Formula; Symmetry; System; Theory; Remark; Result; measured
In3Ga2BN6; #156; -; PET-OMAD-S (machine-learned potential); -; volume 13 Å³ per atom; -
PbSnO2; Cmc21; at 1.5 GPa; PBE+rVV10L; doubtful; hole mass (harmonic mean over directions) 1.732 m_e; -
LiBiWO6; Imma; -; PET-MAD-S 1.6+D3(BJ) (machine-learned potential); -; lowest optical phonon at the zone centre (negative if imaginary) -248.4 cm⁻¹; -
Fe2AsO5; Imma; -; CHGNet 0.3.0 (machine-learned potential); without LO-TO splitting; top optical phonon 796 cm⁻¹; -
CuAu-ordered GaAlN2; #115; biaxially strained by -2% in the (001) plane; PBE; -; "lattice constant a 3.105 Å; lattice constant c 4.554 Å; density 4.718 g/cm³; mean distance to the nearest neighbour 1.910 Å; shortest distance from N to its first shell of neighbours 1.895 Å; longest distance from N to its first shell of neighbours 1.956 Å"; -
Ti2NbWCo8; #25; biaxially strained by +1% in the (010) plane; PBEsol; -; "lattice constant a 4.689 Å; lattice constant b 4.609 Å; lattice constant c 6.637 Å; density 9.771 g/cm³; mean distance to the nearest neighbour 2.442 Å; shortest distance from W to its first shell of neighbours 2.712 Å"; -
AlB2-type VB2; P6/mmm; -; PET-OMat-S (machine-learned potential); -; volume 8 Å³ per atom; volume = 7.93 Å³/atom (295 K, diffraction)
TiNb2N3; #139; -; PBEsol; -; "lattice constant a 3.063 Å; lattice constant c 12.96 Å; density 7.534 g/cm³; mean distance to the nearest neighbour 2.131 Å"; -
Mg3SeTe2; #156; -; PBEsol; -; bulk modulus 39 GPa; -
MoCrO3S3; #6; 3 GPa; PBE+D3(BJ); -; "longest distance from S to its first shell of neighbours 2.142 Å; change in volume -15.84 %"; -
V3O7F; #65; -; PBE+U; -; volume 11 Å³ per atom; -
InGa6AlN8; Cm; +3% uniaxial strain along [100], other dimensions held; LAK; -; calculated band gap 2.0 eV; -
1T-HfS2; -; -; PBE+D3(BJ); -; "elastic constant C33 44.50 GPa; elastic constant C44 12.55 GPa"; -
BaSrTi2O6; #225; -; rigid-ion Morse (force field); -; volume 12 Å³ per atom; -
hexagonal ReB2; -; uniaxially strained by +1% along [1-100]; PET-OMat-S (machine-learned potential); -; lowest optical phonon at the zone centre (negative if imaginary) 149.1 cm⁻¹; -
MgHg2S3; P3m1; -; PBEsol; -; bulk modulus 59 GPa; -
hexagonal PtSn; -; uniaxially strained by -1% along [11-20]; PBEsol; -; lowest optical phonon at the zone centre (negative if imaginary) 76.67 cm⁻¹; -
Ge5SiN8; #82; -; PBEsol; doubtful; hole mass (harmonic mean over directions) 1.422 m_e; -
Sr4Er2Co6O13; Fmmm; -; PBE+U; -; energy of formation -2.4 eV per atom; -
Hf3Zr4C2N5; I4mm; -0.8% biaxial strain in the (001) plane; PBEsol; -; strain normal to the (001) plane 0.346 %; -
SrLa2P2Cl2; #9; biaxially strained by -0.5% in the (001) plane; PBEsol; -; "energy relative to the unstrained cell 0.280 meV/atom; mean in-plane stress, positive in tension -0.287 GPa"; -
Ga6AlP3As4; #160; uniaxially strained by -1.5% along [11-20]; PBEsol; -; calculated smallest direct gap 0.905 eV; -
CoFe; Pmm2; -; EAM (force field); -; volume 11 Å³ per atom; CoFe (Pm-3m): volume = 11.66 Å³/atom (diffraction)
VNbC2; P-6m2; -4.5% biaxial strain in the (0001) plane; PBE; -; "lattice constant a 2.830 Å; lattice constant c 5.642 Å; density 7.125 g/cm³; mean distance to the nearest neighbour 2.129 Å; shortest distance from V to its first shell of neighbours 2.099 Å; longest distance from V to its first shell of neighbours 2.099 Å"; -